Calculated properties

Calculations on BaCoO6Si in P312 (using the BaIrSiO6 cell parameters) with HSE12s (remark: doubtful: the run may have ended in a false, metastable or unconverged electronic or spin state) yield a lowest ω_opt(Γ) (< 0 if imaginary) of -1580 1/cm.
Calculations on barium aluminum tantalate in Fm-3m (under an applied pressure of 10 GPa) with evGW0@PBEsol yield a calculated minimum vertical band gap of 5.629 eV.
With LC-ωPBE, we obtain for AgAl2CuSe4 in I-4 (remark: without LO-TO splitting) a highest-frequency Γ mode without LO–TO splitting of 393 1/cm.
Calculations on Cu3GeMg2 in R-3m with r²SCAN yield a ρλ along the c-axis of 12.35 10⁻¹⁶ Ω m².
With r²SCAN, we obtain for O3-lithium chromium oxide a lattice parameter along the a axis of 2.919 Å, a unit-cell edge length c of 14.27 Å, a theoretical density of 4.301 g/cm^3, a mean distance to the closest neighbouring atom of 2.030 Å and an average distance between Cr and its 6 nearest neighbours of 1.996 Å. In experiments on LiCrO2 (R-3m), a = 2.905, c = 14.44 Å (CsCl2I type).
With PET-OMAD-S (machine-learned potential), we obtain for BaCd2N2 in P-3m1 a lowest ω_opt(Γ) (< 0 if imaginary) of 85.86 1/cm.
Calculations on YZr2N3 in I4/mmm (-1% biaxial strain in the (001) plane) with r²SCAN yield a lattice parameter along the a axis of 3.278 Å, a unit-cell edge length c of 14.08 Å, a theoretical density of 6.880 g/cm^3, a mean distance to the closest neighbouring atom of 2.284 Å, a distance from yttrium to the closest atom in its first coordination shell of 2.318 Å and a maximum first-shell Y–neighbour separation r_max of 2.404 Å.
Calculations on ordered Ba0.5Sr0.5O2 in Cmmm with DFT-LDA yield a lowest ω_opt(Γ) (< 0 if imaginary) of -121.4 1/cm, a mean electronic dielectric constant ε∞ of 3.576 and a mean long-wavelength refractive index of 1.891.
With PET-MAD-S 1.6 (machine-learned potential), we obtain for CNbV2 in Cmcm a ΔEf of -0.42 eV atom⁻¹.
With WC, we obtain for CuNiZr4 in P4/mmm a DOS within ~0.2 eV of EF of 0.659 states/eV per atom.
Calculations on Cl4Cs2F2Se in I4/mmm (uniaxial strain ∥ [110]: +2.25%) with r²SCAN yield a lattice parameter along the a axis of 7.188 Å, a unit-cell edge length c of 10.24 Å, a theoretical density of 3.294 g/cm^3, a mean distance to the closest neighbouring atom of 2.519 Å, a distance from selenium to the closest atom in its first coordination shell of 1.913 Å and a maximum first-shell Se–neighbour separation r_max of 1.913 Å.
With HSE, we obtain for Au7Zn in Fm-3m (remark: doubtful: it includes the strain energy of another functional's geometry) a ΔEf of -0.08 eV atom⁻¹.
With r2SCAN-L, we obtain for ZnY3C in Pm-3m a ΔEf of -0.35 eV atom⁻¹.
Calculations on ordered W0.5Mo0.5Ge2 in P4/mmm with LDA (VWN) yield a calculated band-gap energy of 0.00 eV.
Calculations on As2In3N in P3m1 (biaxial ε∥ = -1%, (10-10) plane) with r²SCAN yield a lowest ω_opt(Γ) (< 0 if imaginary) of 34.97 1/cm.
With GGA-PBEsol, we obtain for AuTi2 in I4/mcm a DOS within ~0.2 eV of EF of 1.345 states/eV per atom, a second-order elastic constant C11 of 184.7 GPa, a second-order elastic constant C12 of 138.3 GPa, a second-order elastic constant C13 of 89.24 GPa, a second-order elastic constant C33 of 297.0 GPa and a second-order elastic constant C44 of 47.84 GPa.
With SevenNet-0 (machine-learned potential), we obtain for Co2P2Rb in I4/mmm (using the CsCo2P2 cell parameters) a lowest ω_opt(Γ) (< 0 if imaginary) of 50.05 1/cm.
With MACE-MPA-0 (machine-learned potential), we obtain for AlIn3Mg2O8 in R-3m (remark: without LO-TO splitting) a highest-frequency Γ mode without LO–TO splitting of 610 1/cm.
Calculations on CdSnTeO6 in P312 (on the lattice of CdGeTeO6) with SevenNet-l3i5 (machine-learned potential) (remark: without LO-TO splitting) yield a highest-frequency Γ mode without LO–TO splitting of 684 1/cm.
With HSE, we obtain for CuGe3NiO8 in Cm an average volume per atom of 10.3 Å³/atom.
With GGA-PBEsol, we obtain for MnNiO2 in Cmmm (under an applied pressure of 4 GPa) a net magnetic moment μ of 1.09 μ_B/atom.
With HSE06+BSE, we obtain for alpha-gallia (biaxial ε∥ = +3%, (10-10) plane) a n at 589 nm including e–h interaction of 2.080. Experiment gives Ga2O3 (R-3c) a refractive index of 2.01 (film, 269 nm, at 633 nm, spectroscopic ellipsometry).
Calculations on Al2GaInP4 in Cm (-4.5% (001) biaxial strain, out-of-plane dimension fixed) with r2SCAN+D3(BJ) yield a mean electronic dielectric constant ε∞ of 8.201 and a mean long-wavelength refractive index of 2.864.
Calculations on Ga2YZn2 in I4/mmm (under an applied pressure of 3 GPa) with AM05 yield a DOS within ~0.2 eV of EF of 0.233 states/eV per atom.
Calculations on Cs2IrO6Rb in Fm-3m with r²SCAN (remark: without LO-TO splitting) yield a highest-frequency Γ mode without LO–TO splitting of 783 1/cm.
With GGA-PBEsol, we obtain for W2Ru5Al in Amm2 an electrical resistivity at 300 K of 46.2 μΩ·cm.
With HSE, we obtain for Cu4IrTa in F-43m (remark: doubtful: it includes the strain energy of another functional's geometry) a ΔEf of -0.14 eV atom⁻¹.
With GGA-PBEsol, we obtain for ordered ZnS0.6Te0.4 in C2 (uniaxial strain ∥ [010]: -3%) (remark: without LO-TO splitting) a highest-frequency Γ mode without LO–TO splitting of 315 1/cm.
Calculations on F3FrK2 in P-3m1 ([0001] axis strained by +2.4%, remaining dimensions unchanged) with GGA-PBEsol yield an E(ε) − E(0) of 1.648 meV per atom and an applied uniaxial stress (σ > 0 for tension) of 1.023 GPa.
Calculations on AsKOSr2 in P4/mmm with HSE yield a calculated minimum vertical band gap of 1.305 eV.
With GGA-PBEsol, we obtain for ordered In0.125Ga0.875Sb in R3m an average volume per atom of 29.3 Å³/atom.
Calculations on BeSTe2Zn2 in P6_3mc (biaxial ε∥ = -3%, (11-20) plane) with HSE yield a lowest ω_opt(Γ) (< 0 if imaginary) of 27.87 1/cm.